Computed values

Task: estimate the LDA result for GaV3Ta3Ge (R3).
Answer: density of states within about 0.2 eV of the Fermi level 1.512 states/eV per atom

Q: What does PBEsol give for MnLaSi (P4/nmm)?
A: The density of states within about 0.2 eV of the Fermi level is 0.809 states/eV per atom, the spin polarisation near the Fermi level is -66.09 % and the largest spin moment on one atom is 1.828 μB.
Experimentally, MnLaSi (P4/nmm) has an ordered moment of 3.27 μB (powder, for Mn, 1.4 K, neutron diffraction).